DFT results

AuPt (P4/mmm), 1/1 superlattice; WC (remark: doubtful); electronic density of states near the Fermi level (within about 0.4 eV): 0.816 states/eV per atom
CGe3Pb2Si2 (Pmm2); DFT-LDA; electronic density of states near the Fermi level (within about 0.4 eV): 0.307 states/eV per atom
ZrS2, sheet, two layers, parallel, S over S; DFT-LDA; EA: 5.64 eV
matlockite-type BaBrF (P4/nmm); DFT (PBEsol); ρ_calc: 5.355 g cm⁻³; avg. NN distance rNN: 2.882 Å; a: 4.455 Å; lattice parameter c: 7.381 Å; mean nearest-neighbour (NN) distance of bromine for a coordination number of 9: 3.390 Å [expt.: density 4.96 g/cm³ (291 K), a = 4.508 Å]
Bi2S3, free-standing 2D crystal, bilayer, 0° twist, S atop Bi; r2SCAN+D3(BJ); ionization energy: 6.40 eV
AlInNSb (P3m1); DFT-LDA; electronic density of states near the Fermi level (within about 0.4 eV): 0.240 states/eV per atom
Pb2HfZrO6 (P4mm), 1 + 1 superlattice; HSE06@PBE; calculated energy band gap: 3.22 eV
TaNbTiCN2 (P1), 2 + 2 superlattice; optB88-vdW; electronic density of states near the Fermi level (within about 0.4 eV): 0.443 states/eV per atom
Ba2F2IBr (P4mm), 1 + 1 superlattice; DFT (PBE) (remark: doubtful); lattice parameter c: 8.235 Å
AlAsInSb (Pmm2); DFT (PBE); E_form: -0.21 eV per atom
N4Nb2TaV (Pmm2), 1/1 superlattice; DFT (PBE) (remark: doubtful: it includes the strain energy of another functional's geometry); E_form: -1.10 eV per atom
Pb2Sn2SeSTe2 (P4/mmm), 1 + 1 superlattice; DFT (PBE); atomic volume: 31.6 Å^3/atom
MoNi3 (Pmmn); PET-OMat-S (machine-learned potential); atomic volume: 11.8 Å^3/atom [expt.: volume 11.90 Å³/atom (diffraction)]
ordered Ta0.5Nb0.5W2 (Cmmm), 1/1 superlattice; DFT (PBEsol); atomic volume: 16.2 Å^3/atom
ordered ZnS0.5Se0.5 (P-4m2); DFT (PBEsol); E_form: -0.74 eV per atom
Zn2PBr, sheet, two layers, turned 180°, Br over Zn; r2SCAN meta-GGA; calculated energy band gap: 0.45 eV